DFT results

Ba2CoNbO6 in Fm-3m | HSE06 | formation energy from the elements: -2.61 eV/atom
Ni3Cu7 in Cm | PET-OMat-S (machine-learned potential) | formation energy from the elements: 0.02 eV/atom
Mg2ZrPbO6 in R3 | PBEsol | m_e*: 0.51 m0
Ag2MnF6 in C2/m | optB86b-vdW | magnetization M: 0.33 μB/atom
ScHf2TiC4 in P2/m | r2SCAN | crystal density: 8.654 g/cc | average nearest-neighbor distance: 2.269 Å | unit cell dimension a: 5.581 Å | lattice parameter b: 3.235 Å | lattice parameter c: 5.613 Å | ∠(a, c) of the conventional cell: 109.5 °
Ti6Nb3FeRu2 in Cmmm, ε_[100] = -4.5%, uniaxial | MS1 | DOS within ~0.4 eV of E_F: 0.788 states/eV per atom
MgZn2O3 in P3m1, ε_[11-20] = +2.4%, uniaxial | GW (G₀W₀@r²SCAN) | calculated bandgap: 2.99 eV [lab value: MgZn2O3 (alloy, P63mc): band gap = 3.99 eV (film, optical transmission)]
CrGa3 in I4/mmm | PET-OMat-S (machine-learned potential) (remark: not the ground state; without LO-TO splitting) | top zone-centre optical mode: 209 cm⁻¹
Fe2Pt5Zn in I4/mmm, spins alternating (001) planes | HSE12 | magnetization M: 0.00 μB/atom
Ru3Ni3Ge2Si2 in Cm | LDA | DOS within ~0.2 eV of E_F: 0.711 states/eV per atom
NaCu2InTiSe4 in P-42m, keeping the Cu2AgInTiSe4 lattice | AK13 (remark: doubtful) | m_e*: 3.04 m0
CoPtMn2 in I-4m2 | HSE06 (remark: doubtful: the run may have ended in a false, metastable or unconverged electronic or spin state) | DOS within ~0.2 eV of E_F: 0.556 states/eV per atom | spin polarization near the Fermi level: -62.00 %